Simulation summary

Au₂RhZr in P4/mmm was studied in GGA-PBEsol, where its lowest ω_opt(Γ) (< 0 if imaginary) equals 92.05 cm-1.
Within r²SCAN+D3(BJ)-ATM, InGaB2N4 in Amm2 (+2.4% uniaxial strain along [010]) is found to have a lowest ω_opt(Γ) (< 0 if imaginary) of -167.8 cm-1, an orientationally averaged electronic relative permittivity εr,∞ of 5.905 and an orientationally averaged refractive index in the long-wavelength limit of 2.430.
Sc2PdAu in P4/mmm was studied in PET-OMAD-S (machine-learned potential), where its lowest ω_opt(Γ) (< 0 if imaginary) equals 76.51 cm-1.
Within HSE06, B19 PtV (ε = +1.6% along [010], all other strain components zero) is found to have a lowest ω_opt(Γ) (< 0 if imaginary) of -92.06 cm-1.
ordered CaS₀.₅Te₀.₅ in P4/mmm was studied in HSE06, where its lowest ω_opt(Γ) (< 0 if imaginary) equals 65.16 cm-1.
A15 V3Si in Pm-3n (+0.8% uniaxial strain along [111]) was studied in GGA-PBEsol, where its lowest ω_opt(Γ) (< 0 if imaginary) equals 113.3 cm-1.
In the lab, unstrained Si3N4 (P63/m) shows an electronic permittivity of 4. In the lab, unstrained Si3N4 (amorphous) shows a refractive index of 2.05 (298 K). cubic Si₃N₄ (sheared by +3.6% between the [001] and [110] axes) was studied in GGA-PBEsol, where its lowest ω_opt(Γ) (< 0 if imaginary) equals 303.6 cm-1, its orientationally averaged electronic relative permittivity εr,∞ equals 5.327 and its orientationally averaged refractive index in the long-wavelength limit equals 2.308.
Within r²SCAN, TiIn3 in I4/mmm is found to have a lowest ω_opt(Γ) (< 0 if imaginary) of 82.00 cm-1.